Simulation summary

BLYP predicts that Cu₂ZnGeTe₄ in Aem2, orthorhombic (remark: doubtful: it includes the strain energy of another functional's geometry) has a relative energy E_rel (reference: I-42m ordering) of 0.514 meV atom⁻¹.

DFT (r2SCAN) gives FeGa4Al in I4/mcm (remark: doubtful: it includes the strain energy of another functional's geometry) a ΔEf of -0.05 eV/atom.

hybrid DFT (HSE06) gives orthorhombic ZnSiN₂ in Pna2₁, orthorhombic a computed band gap of 4.83 eV.

DFT-PBEsol predicts that MgZr2ScRu2 in P4/mmm has a density of states N(E) averaged over approximately EF ± 0.4 eV of 0.641 states/eV per atom and a relative energy E_rel (reference: I4mm ordering) of 12.39 meV atom⁻¹.

DFT (r2SCAN) predicts that Au3NbSeTe3 in R3m (remark: doubtful) has an electron effective mass of 0.73 mₑ.

hybrid DFT (HSE06) predicts that MnAl₂SnO₆ in R3, rhombohedral has a G_VRH of 105.0 GPa, a Young's modulus E in the Hill approximation of 267.6 GPa, a single-crystal elastic constant C11 of 392.2 GPa, a single-crystal elastic constant C12 of 164.2 GPa, a single-crystal elastic constant C13 of 98.40 GPa and a single-crystal elastic constant C33 of 304.6 GPa.

DFT-PBEsol gives Ca2NiO4 in I4/mmm (spins alternating (110) planes) a density of states N(E) averaged over approximately EF ± 0.4 eV of 0.992 states/eV per atom, a largest on-site spin moment of 0.000 Bohr magnetons and a total energy minus that of the run with ferromagnetic starting moments of 24.15 meV per Ni atom.

As measured, unstrained Ca3SiO (Imma) has a band gap of 0.87 eV (powder, diffuse reflectance). DFT (r2SCAN) gives Ca3SiO in Imma (-0.5% uniaxial strain along [010]) a computed band gap of 0.29 eV.

DFT (LDA) gives a sheet of YTeCl (remark: doubtful) a VBM depth below vacuum of 6.06 eV.

DFT (r2SCAN) gives Sc₆AgTeSe in P-62m, hexagonal a volume per atom of 21.6 Å³ per atom.

DFT-PBEsol predicts that TaV₃Au₈ in Immm, orthorhombic (remark: doubtful) has a density of states N(E) averaged over approximately EF ± 0.4 eV of 0.634 states/eV per atom, a DOS spin polarization near EF of 6.81 % and a largest on-site spin moment of 1.514 Bohr magnetons.

DFT-PBEsol predicts that PbCd₃SeTe₃ in R3m, rhombohedral has an electron effective mass of 0.13 mₑ.

r2SCAN+D3(BJ)-ATM predicts that Hf₃Ru₄Zn in R-3m, rhombohedral (+3% (0001) biaxial strain, out-of-plane dimension fixed) has a density of states N(E) averaged over approximately EF ± 0.2 eV of 0.483 states/eV per atom, a strain energy of 39.40 meV atom⁻¹ and a mean in-plane normal stress in the tension-positive convention of 12.39 GPa.

DFT (r2SCAN) gives sigma-Ta₂Al in P4₂/mnm, tetragonal (biaxial ε∥ = +1.2%, (110) plane) a strain perpendicular to the (110) plane of -0.809 %.

SG4 gives Hf₃CoNi₂Si₃ in P3m1, trigonal (remark: doubtful: the average over energy may be far from the value at the Fermi level itself, and can even change the other way) a density of states N(E) averaged over approximately EF ± 0.2 eV of 0.596 states/eV per atom.

MACE-MPA-0 (machine-learned potential) predicts that Ba2PdSe in R-3m has a ΔEf of -1.19 eV/atom.